DFT results

Compound	Symmetry	Case	lab value	Theory	Remark	Calculated bandgap [eV]
magnesium oxide (MgO)	Fm-3m	under 6 GPa	MgO (rock-salt, Fm-3m) at ambient pressure: band gap 7.8 eV (approximate)	rSCAN	-	5.96
NaLiNb2O6	R3	-1.5% biaxial strain in the (11-20) plane	-	HSE06@PBE	-	5.93
tantalum niobium phosphide (TaNb4P5)	P-6m2	biaxial ε_∥ = +2%, (0001) plane	-	r2SCAN	-	0.00
Ru4SbP	P4mm	-	-	rev-vdW-DF2	-	0.00
indium gallium selenide (In3GaSe4)	I-42m	-	-	vdW-DF-cx	doubtful: the gap is so narrow that the bands may be crossed or inverted	0.04
barium hafnium lead oxide (Ba2HfPbO6)	P4/mmm	uniaxially strained by -1.2% along [001]	-	r2SCAN+SOC	-	0.98
rock-salt MgSe	-	biaxial ε_∥ = -1.2%, (111) plane	unstrained MgSe (zinc blende, F-43m): band gap 4.05 eV (300 K)	GW (G0W0@PBE)	-	2.95
BAs	P63/mmc	biaxial ε_∥ = -0.5%, (0001) plane	unstrained BAs (F-43m): band gap 1.8 eV (approximate value)	rev-vdW-DF2	-	0.00
W2Mo2S7Se	-	sheet	-	GLLB-SC	-	2.26
Ca2HfSnO6	Amm2	-	-	r2SCAN0	-	6.08
CaCN2	R-3m	+3% shear strain between [0001] and [1-100]	-	GLLB-SC	-	6.63
HfGe2TiO8	C2/m	keeping the HfZr2TiO8 lattice	-	r2SCAN0	-	3.41
CaCdSn2	P4/mmm	-	-	revTPSS	-	0.00
yttrium aluminum oxide (YAlO3)	R-3c	-	-	PBE0@PBE	-	7.71
indium gallium aluminum oxide (In2GaAlO6)	R3	under 4 GPa	-	PBE+D3	-	2.05
zirconium nitride (ZrN)	F-43m	keeping the NbN lattice	unstrained ZrN (phase not stated): band gap 0 eV (metallic, no gap)	r2SCAN	-	0.00
Hg4SSeTe2	Cm	-	-	PBEsol	-	0.00
CrS2	Fd-3m	started as R-3m	-	r2SCAN	-	0.00
RbBa4Sb3O	I4/mcm	-	-	HSEsol	-	1.56
TaNi3GeSi3	Pm	+1.5% biaxial strain parallel to (001), zero out-of-plane strain	-	PBE	-	0.00
chromium telluride (CrTe2)	-	2D slab	-	r2SCAN	not the ground state	0.00
nickel germanide (NiGe)	Pm-3m	-	-	TPSS	-	0.00
gallium aluminum nitride (GaAlN2)	P3m1	sheared by +1.5% between the [0001] and [1-100] axes	-	PBE	-	2.58
Ba2HfZrO6	P4/mmm	-1.6% biaxial strain in the (110) plane	-	HSE06@PBE	-	5.12
alpha-cristobalite GeO2	P41212	+1.6% biaxial strain in the (110) plane	unstrained GeO2 (rutile, P42/mnm): band gap 4.68 eV	HSE06@PBE	-	5.30
Ba3Zr2S4Te3	I4mm	at 6 GPa	-	RPBE	-	0.00
manganese zinc aluminum telluride (MnZnAl4Te8)	C2	-	-	PW91	-	0.65
hafnium titanium oxide (HfTi3O8)	C2/m	-	-	PBE	-	1.94
lanthanum iridium silicide (LaIr2Si2)	P4/nmm	uniaxially strained by +1% along [001]	unstrained LaIr2Si2 (P4/nmm): band gap 0 eV (a metal, no gap)	PBE	-	0.00
potassium scandium hafnium oxide (KScHf2O6)	Amm2	under 5 GPa	-	PBE	-	3.45
sinoite (Si2N2O)	-	-	-	LDA	-	4.79
CoCl2	-	sheet, +2% uniaxial strain in its plane, at right angles to a shortest lattice vector, other dimensions held	-	HSEsol	-	3.99